{"formula": "Mn₃Fe₃Ge₂", "sg": "Amm2, No. 38", "case": "Co incorporated on the Mn sublattice (site 1 of 2), 8.33% Co-doped", "xc": "PBE", "density of states within about 0.4 eV of the Fermi level [states/eV per atom]": 0.919, "spin polarisation near the Fermi level [%]": 5.60, "net spin moment of the cell [μB]": 43.13, "largest spin moment on one atom [μB]": 2.041}
{"formula": "ordered Ga₀.₈Al₀.₂Sb", "sg": "R3m, No. 160", "xc": "PET-OMAD-S+D3(BJ) (machine-learned potential)", "volume [Å³/atom]": 27.6}
{"formula": "Ca₃MgCdO₅", "sg": "Imm2, No. 44", "xc": "PBEsol", "energy of mixing from Mg4CdO5 and Ca4CdO5 in the Immm structure [meV/atom]": 40.42}
{"formula": "Sn₂PbSiGe₄", "sg": "Pm, No. 6", "case": "Bi incorporated on the Sn sublattice (next to 4 Ge), 25% Bi-doped", "xc": "r2SCAN+rVV10", "density of states within about 0.4 eV of the Fermi level [states/eV per atom]": 0.256}
{"formula": "ordered PbTe₀.₂₅S₀.₇₅", "sg": "Pm3̄m, No. 221", "xc": "PBEsol", "highest zone-centre vibration of the computed cell [cm⁻¹]": 121.0}
{"formula": "TiSi", "sg": "Cmmm, No. 65", "case": "(010) slab, d_slab = 8.2 Å", "xc": "WC", "density of states within about 0.2 eV of the Fermi level [states/eV per atom]": 0.878}
{"formula": "WMo₂", "sg": "P3̄m1, No. 164", "case": "(0001) slab, d_slab = 8.2 Å", "xc": "r2SCAN", "mean distance to the nearest neighbour [Å]": 2.583, "distance between the film's outermost nuclei [Å]": 6.797, "shortest distance between two atoms [Å]": 2.465}
{"formula": "Ru5Rh", "sg": "C2/m", "xc": "PBE", "remark": "doubtful: it includes the strain energy of another functional's geometry", "formation energy [eV/atom]": 0.10}
{"formula": "AgMg₃", "case": "film, in (0001) orientation,, thickness ~12 Å, Li replacing the outermost Ag atoms", "xc": "PBEsol", "remark": "doubtful", "density of states within about 0.2 eV of the Fermi level [states/eV per atom]": 0.460}
{"formula": "ordered Li₂S₀.₅Se₀.₅", "sg": "R3̄m, No. 166", "xc": "PBEsol0", "calculated widest gap near the Fermi level [eV]": 4.476, "calculated gap between filled and empty levels [eV]": 4.476}
{"formula": "perovskite BaSnO₃", "observed": "band gap 2.99 eV (cubic perovskite, single crystal, 297 K, indirect, optical transmission)", "xc": "HSE06@PBE", "calculated widest gap near the Fermi level [eV]": 1.997, "calculated gap between filled and empty levels [eV]": 1.997}
{"formula": "Cd₆Se₃TeS₂", "sg": "Cm, No. 8", "xc": "PBEsol", "formation energy [eV/atom]": -0.54}
{"formula": "Sr₂MgN₂", "sg": "I4/mmm, No. 139", "xc": "r2SCAN", "volume [Å³/atom]": 20.2}
{"formula": "ZnAl₆SiN₈", "sg": "Pm, No. 6", "case": "C incorporated on the N sublattice (site 1 of 6), substitution level 1/16", "xc": "PBE", "net spin moment of the cell [μB]": 1, "largest spin moment on one atom [μB]": 0.311}
{"formula": "InGaO₃", "sg": "R3̄, No. 148", "case": "(0001) slab, d_slab = 9.4 Å", "xc": "HSE06@PBE", "ionization energy [eV]": 7.66}
{"formula": "WGeSi", "case": "(010) film, about 8 Å thick ({001} on the underlying tetragonal axes)", "xc": "PBEsol", "calculated band gap [eV]": 0.00}
{"formula": "Sb₂SeTe₂", "case": "2D sheet", "xc": "PW91", "remark": "doubtful", "ionization energy [eV]": 5.10}
{"formula": "HfZrTi2O8", "sg": "Imm2", "case": "(010) surface, 10.1 Å film", "xc": "SCAN", "remark": "doubtful: it includes the strain energy of another functional's geometry", "surface energy [J/m2]": 1.06}
{"formula": "molysite (FeCl₃)", "sg": "R3̄, No. 148", "case": "2D sheet, layer count 3", "xc": "rVV10", "remark": "not the ground state", "largest spin moment on one atom [μB]": 3.815}
{"formula": "β-NaFeO2-type MgSiN₂", "xc": "r2SCAN", "remark": "doubtful: it includes the strain energy of another functional's geometry", "formation energy [eV/atom]": -1.42}
{"formula": "NaZrAl4", "sg": "Pm", "case": "Hg substituting for Al (site 1 of 4), 1 in 16", "xc": "PET-OMat-S (machine-learned potential)", "substitution energy [eV]": 0.22}
{"formula": "1T-NiTe₂", "case": "Pb incorporated on the Ni sublattice, substitution level 1/9", "xc": "LDA (VWN)", "density of states within about 0.4 eV of the Fermi level [states/eV per atom]": 0.577}
{"formula": "2H-TaS₂", "sg": "P6₃/mmc, No. 194", "observed": "volume 19.18 Å³/atom (diffraction)", "xc": "PBE+D3(BJ)", "volume [Å³/atom]": 18.4}
{"formula": "Sn₃N₄", "sg": "P31c, No. 159", "case": "Ga incorporated on the Sn sublattice (site 1 of 2), substitution level 1/12", "xc": "PBEsol", "remark": "doubtful", "net spin moment of the cell [μB]": 0.500, "largest spin moment on one atom [μB]": 0.099}